Al$_{6}$As$_{2}$PSb$_{3}$ in P31m, neutral arsenic vacancy, 36-atom host supercell / LAK / calculated maximum bandgap in the neighbourhood of the Fermi energy 0.502 eV / calculated HOMO-LUMO energy gap ΔE$_{HL}$ 0.000 eV
Mo$_{2}$S$_{3}$Se in P3m1 / HSEsol / calculated maximum bandgap in the neighbourhood of the Fermi energy 1.210 eV / calculated HOMO-LUMO energy gap ΔE$_{HL}$ 1.210 eV; vs measured: Mo2S3Se (alloy, P63/mmc): optical gap 1.79 eV (1 layer, photoluminescence)
PbF2 in Fm-3m, Ag substituting for Pb, 1 in 8 / DFT-LDA / calculated maximum bandgap in the neighbourhood of the Fermi energy 4.148 eV / calculated HOMO-LUMO energy gap ΔE$_{HL}$ 0.000 eV; vs measured: undoped PbF2 (Fm-3m): band gap 5.84 eV (298 K, reflectance)
Mg$_{2}$GeSiO$_{6}$ in R3, aluminum on the germanium site, substitution level 1/4 / DFT (PBE) / calculated maximum bandgap in the neighbourhood of the Fermi energy 4.479 eV / calculated HOMO-LUMO energy gap ΔE$_{HL}$ 0.029 eV
CdZn5O6 in P3m1, Ag substituting for Zn (site 2 of 5), 1 in 20 / optB88-vdW / calculated maximum bandgap in the neighbourhood of the Fermi energy 0.253 eV / calculated HOMO-LUMO energy gap ΔE$_{HL}$ 0.000 eV
K2TaNbO6 in Pm, Hf substituting for Nb, 1 in 4 / HSEsol (remark: doubtful: the moment doesn't fit the electron count, so bands are partly filled on this k-mesh) / calculated maximum bandgap in the neighbourhood of the Fermi energy 3.085 eV / calculated HOMO-LUMO energy gap ΔE$_{HL}$ 0.000 eV / net spin magnetization integrated over the cell 0.500 μ_B / maximum local spin moment 0.071 μ_B; vs measured: undoped KTa0.5Nb0.5O3 (alloy): band gap 3.6 eV
Al$_{3}$NPAs in Imm2, neutral aluminum antisite on the phosphorus site, 30-atom host supercell / HSE06 hybrid DFT (remark: doubtful) / calculated maximum bandgap in the neighbourhood of the Fermi energy 0.637 eV
Pt$_{3}$PdS$_{4}$ in Fmmm, neutral sulfur vacancy, 24-atom host supercell / HSE06@PBE / calculated maximum bandgap in the neighbourhood of the Fermi energy 1.132 eV / calculated HOMO-LUMO energy gap ΔE$_{HL}$ 1.132 eV